r2SCAN+rVV10 run on Pt3Ga2Sb (space group Cmcm) finished: calculated band gap E_g = 0.0 eV
DFT-HSE06 run on tetragonal MnSmSbO (space group No. 129) (remark: 4f levels left out) finished: calculated band gap E_g = 1.0 eV
PBE0 run on orthorhombic caesium perrhenate finished: calculated band gap E_g = 7.1 eV
PBE0 run on rhombohedral Ra₆TmAcB₆O₁₈ (space group No. 148) (remark: 4f levels left out) finished: calculated band gap E_g = 6.3 eV
DFT-PBEsol run on tetragonal NbTaGeSi₃ (space group No. 99) finished: calculated band gap E_g = 0.0 eV
DFT-HSE06 run on BaGe2As2 (space group P42mc) finished: calculated band gap E_g = 0.7 eV
DD-RSH-CAM with spin-orbit coupling run on InS (space group Cmce) finished: calculated band gap E_g = 1.2 eV [experiment: InS (Pnnm): band gap 1.9 eV (single crystal, 300 K, optical measurements)]
DD-RSH-CAM run on BeSiO3 (space group Cc) finished: calculated band gap E_g = 10.2 eV
optB86b-vdW run on cubic PtSiS (space group No. 198) finished: calculated band gap E_g = 1.3 eV
DFT-HSE06 run on orthorhombic Mg₂AgLuS₄ (space group No. 65) finished: calculated band gap E_g = 2.5 eV
DFT-r2SCAN run on cubic CdCaO₂ (space group No. 227) finished: calculated band gap E_g = 2.5 eV [experiment: Cd0.5Ca0.5O (alloy, Fm-3m): optical gap 2.83 eV]
DFT-HSE06 run on monoclinic Ge₄Si₅O₁₈ (space group No. 15) finished: calculated band gap E_g = 5.9 eV
DFT-HSE06 run on orthorhombic Co₃Ca₂SrN₃ (space group No. 65) finished: calculated band gap E_g = 0.8 eV
DFT-HSE06 run on monoclinic SnOF₂ (space group No. 15) finished: calculated band gap E_g = 3.6 eV
DFT-HSE06 run on orthorhombic BiAgO₂ (space group No. 29) finished: calculated band gap E_g = 2.0 eV
G0W0@HSE06 with spin-orbit coupling run on rhombohedral NbTlI₃Br₃ (space group No. 146), start: HSE06 finished: calculated band gap E_g = 1.7 eV
DD-RSH-CAM run on LiVO3 (space group P21/c) finished: calculated band gap E_g = 6.6 eV [experiment: LiVO3 (C2/c): band gap 3.1 eV (powder, 295 K, diffuse reflectance)]
DD-r2SCANH with spin-orbit coupling run on ZnCoAlO4 (space group Imma) finished: calculated band gap E_g = 5.0 eV
DFT-HSE06 run on orthorhombic ZnMg₂Se₂S (space group No. 36) finished: calculated band gap E_g = 3.5 eV
DFT-r2SCAN run on spinel nickel orthogermanate finished: calculated band gap E_g = 2.4 eV
DD-r2SCANH with spin-orbit coupling run on 3R-WS2 (space group R3m) finished: calculated band gap E_g = 1.5 eV [experiment: optical gap 2.07 eV (3R)]
DFT-HSE06 run on monoclinic TiLuLaBaO₆ (space group No. 7) finished: calculated band gap E_g = 4.6 eV
DFT-HSE06 run on FeAl3 (space group P42/mnm) finished: calculated band gap E_g = 0.7 eV
DFT-HSE06 run on Al2Si2O7 (space group C2/m) finished: calculated band gap E_g = 7.3 eV
r2SCAN+rVV10 run on monoclinic Be₂PH (space group No. 14) finished: calculated band gap E_g = 2.1 eV
DFT-HSE06 run on triclinic Ni₃CuO₇ (space group No. 2) finished: calculated band gap E_g = 0.2 eV
DFT-HSE06 run on tetragonal InHg₂NaTe₄ (space group No. 82) finished: calculated band gap E_g = 0.9 eV
DFT-HSE06 run on double perovskite NbAlCa₂O₆ finished: calculated band gap E_g = 5.2 eV
DFT-HSE06 run on triclinic Hf₇CeO₁₆ (space group No. 2) finished: calculated band gap E_g = 3.8 eV
DFT-HSE06 run on Be4GeTe5 (space group P3m1) finished: calculated band gap E_g = 1.6 eV
DFT-HSE06 run on Ag2InAlTe4 (space group P2221) finished: calculated band gap E_g = 1.4 eV
DFT-HSE06 run on Gd3NbO7 (space group Ama2) finished: calculated band gap E_g = 4.3 eV